Computed values

Experimentally, CdSiO3 (phase not stated) has a formation enthalpy of -283.9 kcal/mol (298 K). According to PBE, CdSiO3 (space group Cm) has a formation energy from the elements of -1.8 eV per atom. At the PBE level, Br substituting for S in chalcopyrite CuAlS2 (space group I-42d) (1 in 16) shows an a of 5.390 Å, a lattice constant c of 10.62 Å, a doped-site bond distance d_avg, averaged over the 4 nearest neighbours of 2.977 Å and a ΔV_atom/V_atom of 2.612 %. According to PBEsol, Ti substituting for Sc in ScCuSTe (space group Pmm2) (1 in 8) (remark: doubtful: the moment doesn't fit the electron count, so bands are partly filled on this k-mesh) has a cell spin magnetic moment of 0.787 μB and a maximum spin magnetic moment on a single atom of 0.457 μB. At the r²SCAN level, the chromium metal (001) surface (space group Im3̄m, no. 229) (film thickness 12.7 Å) (remark: doubtful) shows a N(E) within ~0.2 eV of EF of 0.305 states/eV per atom, a spin polarization near the Fermi level of 32.12 % and a maximum spin magnetic moment on a single atom of 3.055 μB. According to MACE-MPA-0 (machine-learned potential), ordered Mg₀.₅Zn₀.₅Te₀.₇₅Se₀.₂₅ (space group R3m, no. 160) has a shear modulus (VRH average) of 16.57 GPa, an E_Hill of 43.85 GPa, an elastic stiffness constant C11 of 66.24 GPa, an elastic stiffness constant C12 of 30.54 GPa, an elastic stiffness constant C13 of 24.84 GPa and an elastic stiffness constant C33 of 78.59 GPa. According to PW91, ordered Cd₀.₅Hg₀.₅InAlO₄ (space group Pm, no. 6) (remark: doubtful: it includes the strain energy of another functional's geometry) has a formation energy from the elements of -1.8 eV per atom. According to PBE, Ga3Al2P5 (space group Cm) has a volume per atom of 21 Å3/atom. In experiments on bulk SiO2 (P42/mnm), the optical gap is 8.75 eV (single crystal, 290 K, optical absorption threshold). At the PW91 level, the (001) surface of α-cristobalite SiO2 (space group P41212) (7.1 Å film) shows a calculated minimum direct band gap of 3.950 eV.